## BiNi2GaO6 in R3, -3.6% biaxial strain in the (11-20) plane
HSE results
volume: 10 Å³/atom

## RhPtNiGa in #216, ε_biax = +0.75% in the (110) plane
GGA-PBEsol results
volume: 13 Å³/atom

## Ag7Zr6F31 in R-3
PET-OMat-S (machine-learned potential) results
volume: 13 Å³/atom
observed: volume 12.61 Å³/atom (diffraction)

## Ru2As3P in Pm
vdW-DF3-opt2 results
volume: 16 Å³/atom

## Ta5C3P2 in #166, uniaxial strain ∥ [0001]: +3%
PET-OMat-S (machine-learned potential) results
volume: 13 Å³/atom

## MgCu2F6 in #162
DFT-LDA results
volume: 10 Å³/atom

## Ba2IrNiZn6 in #166
r²SCAN results
volume: 22 Å³/atom

## Ta2Mo2S7Te in #156
r2SCAN+D3(BJ) results
volume: 20 Å³/atom

## Cs2NaLaF6 in #87
GGA-PBEsol results
volume: 20 Å³/atom

## Cr5Ir in P4/mmm
MACE-MPA-0 (machine-learned potential) results
volume: 12 Å³/atom

## Ti2SiGe in Pmc21
r²SCAN results
volume: 15 Å³/atom

## C12Cl8N4S2 in #12, under an applied pressure of 2 GPa
vdW-DF-C09 results
volume: 14 Å³/atom

## FeIn4 in Im-3m, spins parallel
r²SCAN results
volume: 24 Å³/atom

## HgCd4SeTe4 in #8, under an applied pressure of 4.5 GPa
GGA-PBEsol results
volume: 30 Å³/atom

## hexaiodobenzene (C6I6), ε_biax = -2.25% in the (001) plane
rVV10 results
volume: 24 Å³/atom
observed: unstrained C6I6 (P21/c): volume 25.07 Å³/atom (100 K, diffraction)

## Ni2Cu in #71
DFT-LDA results
volume: 10 Å³/atom

## Ta3Nb2Fe in #65, ferromagnetic (001) planes stacked antiferromagnetically
r²SCAN results
volume: 17 Å³/atom

## YCrFeCoC in Pmmm, -1.5% biaxial strain in the (001) plane
DFT-LDA results
volume: 11 Å³/atom

## Mn2Ir in #12, under an applied pressure of 6 GPa
r²SCAN results
volume: 12 Å³/atom

## AuAlSiSe4 in #82
SevenNet-0 (machine-learned potential) results
volume: 25 Å³/atom

## MnIn2 in #123
PET-OMat-S (machine-learned potential) results
volume: 20 Å³/atom

## Pb2Hg2STe3 in #156
TPSSh results
volume: 38 Å³/atom

## Li3TaO4 in #31, under an applied pressure of 5 GPa
PET-MAD-S 1.6 (machine-learned potential) results
volume: 10 Å³/atom
observed: Li3TaO4 (C2/c) at ambient pressure: volume 9.43 Å³/atom (293 K, diffraction)

## K3ClBr2 in P-3m1
HSE results
volume: 35 Å³/atom

## Co in Pm-3n
PET-OMat-S (machine-learned potential) results
volume: 11 Å³/atom
observed: Co (Fm-3m): volume 11.13 Å³/atom (291 K, diffraction)

## HfCoSn in #189
r²SCAN results
volume: 17 Å³/atom

## Nb10Pb7 in #162
r2SCAN+SOC results
volume: 21 Å³/atom

## HgCoC4N4Se4 in #82, ε_biax = +0.8% in the (001) plane
r²SCAN results
remark: doubtful: it relaxed to a cell whose proportions differ from the given one's by over 8%
volume: 22 Å³/atom
observed: unstrained HgCoC4N4Se4 (I-4): volume 21.00 Å³/atom (213 K, diffraction)

## Ti2RhAl3 in #65
MACE-MPA-0 (machine-learned potential) results
volume: 15 Å³/atom

## InBi in #129, ε_biax = +2.4% in the (110) plane
mBEEF results
volume: 32 Å³/atom
observed: unstrained InBi (P4/nmm): volume 29.88 Å³/atom (diffraction)

## MgZrCu in #129
PET-OMat-S (machine-learned potential) results
volume: 19 Å³/atom

## D024 TiPt3, ε_biax = +0.5% in the (10-10) plane
MEAM (force field) results
volume: 15 Å³/atom
observed: unstrained TiPt3 (P-3m1): volume 14.61 Å³/atom (diffraction)